Calculated properties

distrontium cuprate (Sr2CuO3) in Immm, #71; DFT (PBEsol); unit cell dimension a 3.484 Å; unit-cell parameter b 3.913 Å; c-axis length 12.49 Å; vs experiment: a = 3.503, b = 3.916, c = 12.716 Å (diffraction, on the paper's own axes)
NbSe2 in P63/mmc; PBE+D3(BJ); unit cell dimension a 3.422 Å; c-axis length 24.29 Å; vs experiment: a = 3.44, c = 25.24 Å (4H, phase reported at Nb excess x 0.05-0.17)
pyrite-type silicon diarsenide in Pa-3, #205, Se replacing As, site fraction 1/16; DFT (PBEsol); unit cell dimension a 6.042 Å; mean dopant–neighbour distance over the 4 closest atoms 2.575 Å; per-atom volume change ΔV/V_0 0.531 %
MgVAs2 in P6_3/mmc, #194; DFT (PBE); unit cell dimension a 3.531 Å; c-axis length 13.51 Å
Ir4Pd in C2/m; DFT (PBE); unit cell dimension a 9.104 Å; unit-cell parameter b 2.743 Å; c-axis length 6.727 Å; ρ 19.87 g/cm3; mean NN distance 2.706 Å; cell angle beta (conventional cell) 119.5 °
SrSn2As2 in R-3m, #166, biaxially strained by +1.6% in the (0001) plane; DFT (PBEsol); unit cell dimension a 4.287 Å; c-axis length 26.01 Å; vs experiment: unstrained SrSn2As2 (R-3m): a = 4.204, c = 26.728 Å (quoted from the structure determination of Asbrand et al.)
tetragonal PbVO3; DFT (PBEsol); unit cell dimension a 3.772 Å; c-axis length 4.664 Å; vs experiment: a = 3.804, c = 4.677 Å (tetragonal perovskite, neutron powder diffraction)
rock-salt potassium chloride in Fm-3m, #225; DFT (PBE); unit cell dimension a 6.382 Å; ρ 1.905 g/cm3; mean NN distance 3.191 Å; average distance from K to its 6 nearest neighbors 3.191 Å; vs experiment: a = 6.29 Å (298 K), density 2 g/cm³ (sylvite)